CoNiAl₂ [P4/mmm, no. 123] by r2SCAN → K0 178 GPa
CsAg₂BiS₃ [P2₁/c, no. 14] by r²SCAN+rVV10 → K0 33 GPa
Fe₄CoGa₂ [R3̄m, no. 166] by r2SCAN → K0 149 GPa
NiCd [Fd3̄m, no. 227] by r2SCAN → K0 106 GPa
Sr₂Pd₂Sb [C2/c, no. 15] by r2SCAN → K0 61 GPa
YMnW₂O₈ [P1̄, no. 2] by r²SCAN+U → K0 139 GPa
Er₃Co₂Ga₉ [Immm, no. 71] by r2SCAN → K0 101 GPa
RbInMo6Se6 [P-6] by r2SCAN → K0 36 GPa
Hf₃Ni₂Rh₃B [P6̄2m, no. 189] by r2SCAN → K0 214 GPa
calcium tellurate [Pbcn, no. 60] by r²SCAN+rVV10 → K0 98 GPa
Os₂TaAl [Fm3̄m, no. 225] by r2SCAN → K0 291 GPa
Na3MoO4 [Pmn21] by r²SCAN+U+rVV10 → K0 43 GPa
Pr₇UN₈ [Fm3̄m, no. 225] by r²SCAN+rVV10 → K0 155 GPa
thorium oxytelluride [P4/nmm, no. 129] by r2SCAN → K0 35 GPa
Sc5S6 [C2/m] by PBEsol → K0 89 GPa
CaS₃O₁₀ [P2₁/c, no. 14] by r2SCAN → K0 31 GPa
Ag₁₆Cu₈PdP₇Se₃₂ [P1, no. 1] by r2SCAN → K0 43 GPa
Be₃₅MoSe₃₆ [Cm, no. 8] by r2SCAN → K0 61 GPa
manganese [Im3̄m, no. 229] by r2SCAN → K0 80 GPa [expt.: Mn (I-43m): bulk modulus = 131 GPa (powder, X-ray diffraction in a diamond anvil cell to 42 GPa)]
Ti₂V₄O₉ [P3̄c1, no. 165] by r²SCAN+rVV10 → K0 224 GPa
BiMgS₂Br [C2/m, no. 12] by r2SCAN → K0 40 GPa
NiSnF₄ [P1̄, no. 2] by r²SCAN+U → K0 38 GPa
Ba₂Cu₂HfSe₅ [C2/m, no. 12] by r2SCAN → K0 50 GPa
FeGa2F9 [P-3c1] by r²SCAN+rVV10 → K0 45 GPa
Y₂NiGe [Amm2, no. 38] by r2SCAN → K0 82 GPa
InGaAl2O6 [Cm] by r2SCAN → K0 173 GPa
BiZnO₃ [R3, no. 146] by r2SCAN → K0 131 GPa
MgIn₂Se₂S₂ [R3̄m, no. 166] by r²SCAN+rVV10 → K0 35 GPa
δ-tungsten carbide by r2SCAN → K0 404 GPa [expt.: bulk modulus = 383 GPa (ceramic, hot-pressed, 2.8 wt% W2C, about 1% porosity)]
Ba₅V₅O₁₄ [P3̄m1, no. 164] by r2SCAN → K0 102 GPa
Mg₂ZrCu [P4/nmm, no. 129] by r2SCAN → K0 60 GPa
ScCu [Pnma, no. 62] by r2SCAN → K0 90 GPa